Simulation summary

Crystal & Space group & Theory & Average volume per atom [A^3/atom] & experiment \\
\hline
AlSb & No. 216 & DFT (LDA) & 28.8 & volume = 28.86 Å³/atom (diffraction) \\